In2GaSe2S in P3m1, +3.6% [1-100]/[0001] shear strain | HSE06+D3(BJ) | calculated energy band gap: 1.4 eV
body-centered cubic molybdenum, -2.4% uniaxial strain parallel to [001] | SG4 | average volume per atom: 15 Å³/atom [observed: unstrained Mo (Im-3m): volume = 15.58 Å³/atom (diffraction)]
Zn3Hg2S4Te in Imm2, (001) in-plane biaxial strain of -1.6% | GGA-PBEsol | DOS within ~0.2 eV of EF: 0.037 states/eV per atom | strain energy: 2.595 meV per atom | mean in-plane normal stress in the tension-positive convention: -1.072 GPa
MgSnSeTe in P6_3mc | r²SCAN+rVV10 (remark: doubtful) | electron effective mass: 0.43 m_e